DFT results

We ran DFT-PBE on NbCrGe [P-62m, hexagonal] (+4.5% uniaxial strain along [0001], other dimensions held) and found that its calculated band gap is 0.0 eV.

We ran DFT-PBE on hieratite (KSF) and found that its calculated band gap is 7.2 eV. Experimentally, it has an optical gap of 9.6 eV (powder, 7.3 K, exciton peak in synchrotron VUV luminescence excitation spectrum).

We ran DFT (r2SCAN) on TaW3Mo3 [Cm] and found that its calculated band gap is 0.0 eV.

When ordered LiTa₀.₅Nb₀.₅O₃ [R3, rhombohedral] (+1.6% uniaxial strain along [0001]) is calculated with HSE06@PBE, the calculated band gap is 5.4 eV.

When Hf₂Ag [I4/mmm, tetragonal] (at 6 GPa) is calculated with DFT-PBEsol, the calculated band gap is 0.0 eV.

We ran mBJ on HfGeTi₂O₈ [P422, tetragonal] (at 15 GPa) and found that its calculated band gap is 2.2 eV.

When AlBNP [P3m1, trigonal] is calculated with HSE06@PBE, the calculated band gap is 2.1 eV.

When SnMoO₅ [P2₁/m, monoclinic] (+0.8% biaxial strain in the (001) plane) is calculated with DFT (LDA), the calculated band gap is 2.3 eV.

When ordered Sc₀.₅In₀.₅N [R-3m, rhombohedral] (+1.5% biaxial strain in the (0001) plane) is calculated with DFT-PBE, the calculated band gap is 1.9 eV.

When Co3PdPt2 [P3m1] is calculated with DFT (r2SCAN), the calculated band gap is 0.0 eV.

When ordered SnS₀.₂₅Se₁.₇₅ [C2, monoclinic] is calculated with DFT-PBE, the calculated band gap is 1.4 eV.

We ran PW91 on La₂YLuO₆ [P3m1, trigonal] (+1% uniaxial strain along [0001]) and found that its calculated band gap is 4.1 eV.